Calculated properties

When La3YSc4Sb4 (I4mm, tetragonal) is calculated with SevenNet-l3i5 (machine-learned potential), the volume is 28.2 Å³/atom. We ran SevenNet-0 (machine-learned potential) on Mg3GeS4 (I-42m, tetragonal) and found that its volume is 24.5 Å³/atom. When Ir4PdAuZn6 (I4/mmm) (+1% uniaxial strain along [001]) is calculated with HSE06, the volume is 14.0 Å³/atom. We ran PBEsol on SnGeC (F222, orthorhombic) and found that its volume is 18.6 Å³/atom. When Sc2NS (R-3m, rhombohedral) is calculated with PBEsol, the volume is 13.9 Å³/atom. We ran r2SCAN on BaSrCu2Ga2 (P-3m1, trigonal) and found that its volume is 25.3 Å³/atom. We ran GFN1-xTB (tight binding) on Ge5Sn (P21, monoclinic) and found that its volume is 22.5 Å³/atom. We ran PET-OMAD-S (machine-learned potential) on B2 RuAl (-3.6% uniaxial deformation along [001]) and found that its volume is 13.0 Å³/atom. Measurements on unstrained RuAl (Pm-3m) find a volume of 13.39 Å³/atom (diffraction). We ran LDA on Li4SrBi2 (R-3m, rhombohedral) and found that its volume is 22.9 Å³/atom. We ran PET-OMat-S (machine-learned potential) on Ca2AgAuCu2Si4 (C222) and found that its volume is 17.8 Å³/atom. When MgTiPd2 (Immm, orthorhombic) is calculated with PBEsol, the volume is 15.4 Å³/atom. When In4GaAs3Sb2 (R3m, rhombohedral) (+1.5% biaxial strain parallel to (11-20)) is calculated with PBEsol, the volume is 30.2 Å³/atom. When BeSe (P4/nmm, tetragonal) is calculated with PET-MAD-S 1.6+D3(BJ) (machine-learned potential), the volume is 18.4 Å³/atom. We ran HSE06 on CN (Pnnm, orthorhombic) (-1% uniaxial deformation along [010]) and found that its volume is 6.0 Å³/atom. When FrIBrCl (R3m, rhombohedral) is calculated with r2SCAN, the volume is 39.9 Å³/atom. When BaCo2Sb2 (Fmmm) is calculated with PBEsol, the volume is 22.0 Å³/atom. When W4Se5STe2 (P1) is calculated with HSE06+D3(BJ), the volume is 19.8 Å³/atom. When CuAu-ordered CuInTe2 (P-4m2) is calculated with PET-OMAD-S (machine-learned potential), the volume is 29.8 Å³/atom. Measurements on CuInTe2 (I-42d) find a volume of 29.33 Å³/atom (diffraction). We ran r2SCAN on LaYAl2 (Amm2, orthorhombic) and found that its volume is 27.9 Å³/atom. When Ga4PAsSb2 (R3m) (at 4.5 GPa) is calculated with HSE06, the volume is 23.7 Å³/atom. When MgHfN2 (R-3m, rhombohedral) (P = 7.5 GPa) is calculated with HSE06, the volume is 10.7 Å³/atom. We ran r2SCAN on ZrCuGaAl (Pmmm, orthorhombic) and found that its volume is 16.1 Å³/atom. When PtS2 (R-3m, rhombohedral) (-2.4% biaxial strain parallel to (0001)) is calculated with GFN1-xTB (tight binding) (remark: doubtful: it relaxed to a cell whose proportions differ from the given one's by over 8%), the volume is 16.6 Å³/atom. When unstrained PtS2 (P-3m1) is measured, the volume is 18.26 Å³/atom (diffraction). When CdZnSSe (Pmm2, orthorhombic) is calculated with r2SCAN, the volume is 24.0 Å³/atom. When LaInS2 (R-3m, rhombohedral) is calculated with PBEsol, the volume is 27.6 Å³/atom. We ran HSE06 on Y4TiAl5 (P4/mmm) and found that its volume is 21.8 Å³/atom. When YSi2NbO8 (I-4, tetragonal) is calculated with r2SCAN, the volume is 10.0 Å³/atom. When RbAgSeTe2 (C2/c, monoclinic) is calculated with r2SCAN+SOC, the volume is 33.3 Å³/atom. When WMo3S6Te2 (P3m1, trigonal) (-1.2% biaxial strain parallel to (0001)) is calculated with r2SCAN+rVV10, the volume is 19.4 Å³/atom. When NaCl-type BaTe is calculated with r2SCAN, the volume is 44.0 Å³/atom. Measurements on BaTe (Fm-3m) find a volume of 42.62 Å³/atom (diffraction). We ran WC on ordered SnS0.6Se0.4 (R-3m, rhombohedral) and found that its volume is 25.3 Å³/atom. When La2AlSi (Pmc21, orthorhombic) is calculated with rev-vdW-DF2, the volume is 26.9 Å³/atom.